Calculated properties

Formula, Space group, System, experimental value, Theory, Remark, Result
rubidium silicofluoride, Fm-3m, -, -, DFT-LDA, -, effective mass of electrons 0.52 m_e
Ru2CuNiAl4, P4mm, -, -, DFT (PBEsol), -, average volume per atom 12.8 A^3/atom
In3Al3P5Sb, P3m1, -, -, HSE06 hybrid DFT, doubtful, calculated E_gap 0.22 eV
monteponite (cadmium monoxide), -, -4.5% uniaxial strain parallel to [001], -, HSE06 hybrid DFT, -, strain energy 13.62 meV/atom; uniaxial normal stress (compression negative) -7.694 GPa
Ni2CoAl3, P3m1, -, -, HSE06 hybrid DFT, -, E_f -0.26 eV per atom
Sr4Zr3O10, I4/mmm, -, -, PET-MAD-S 1.6 (machine-learned potential), -, average volume per atom 14.7 A^3/atom
PbZn7O8, P3m1, -, -, DFT (PBEsol), -, average volume per atom 12.7 A^3/atom
C22H14N2, P21/c, -, -, r2SCAN+D3(BJ), -, calculated E_gap 2.27 eV
Sc3AlO6, R3, under 9 GPa, -, B3LYP, -, calculated E_gap 6.52 eV
BaTiTe3, P3m1, -, -, GW (G0W0@PBE), -, calculated E_gap 0.67 eV
Pd2AuTl, P42/mmc, under 2 GPa, -, WC, -, electronic density of states near the Fermi level (within about 0.4 eV) 0.371 states/eV per atom
zirconium pentatelluride, Cmcm, -0.75% uniaxial strain parallel to [001], "unstrained ZrTe5 (orthorhombic Cmcm): band gap = 0.01 eV (single crystal, 2 K, magneto-optical transmission)", revPBE0, -, calculated E_gap 0.53 eV
In2Al5P7, R3m, -, -, PET-OMAD-S (machine-learned potential), -, average volume per atom 21.8 A^3/atom
CoGaAl2, Cmcm, "biaxial ε∥ = -1%, (010) plane", -, DFT (PBEsol), -, average volume per atom 13.7 A^3/atom
Pb3SnS4, C2/c, -0.5% uniaxial strain along [001], -, HSE06 hybrid DFT, doubtful: the cell may not be fully relaxed, minimum first-shell distance around Sn 2.890 Å; longest center-to-vertex distance in the Sn coordination polyhedron 2.963 Å
Pb3Zn2S5, I4/mmm, -, -, r2SCAN meta-GGA, -, E_f -0.60 eV per atom
Zn2HgTe3, P1, -1.2% uniaxial strain parallel to [001], -, r2SCANh, -, calculated minimum direct band gap 1.089 eV
HfNb3O8, R-3m, "biaxial ε∥ = +2%, (0001) plane", -, DFT-LDA, -, electronic density of states near the Fermi level (within about 0.4 eV) 0.638 states/eV per atom
InBiS2, R-3m, "biaxial ε∥ = +2.4%, (0001) plane", -, LDA (VWN), -, electronic density of states near the Fermi level (within about 0.2 eV) 0.157 states/eV per atom; Fermi-surface average of vF 10.29 10⁵ m/s
NbV4Rh5, P4/mmm, +1.2% uniaxial strain parallel to [100], -, r2SCAN meta-GGA, -, calculated E_gap 0.00 eV
HfMo3Ti2N6, P3m1, -, -, r2SCAN meta-GGA, -, theoretical density 8.756 g/cm^3; mean distance to the closest neighbouring atom 2.163 Å; a 2.906 Å; unit-cell parameter c 16.76 Å; mean bond length between the Ti site and its 6 nearest neighbours 2.128 Å
Pt2CoNiGe2, P-4m2, -, -, DFT (PBEsol), -, E_f -0.35 eV per atom
Co4Pt5Zn, P4/mmm, -, -, HSE06 hybrid DFT, -, magnetic moment 1.00 Bohr magnetons per atom
PtVGeSi, P4mm, -, -, PET-OMat-S (machine-learned potential), -, lowest zone-centre optic mode frequency (negative when imaginary) 118.6 cm-1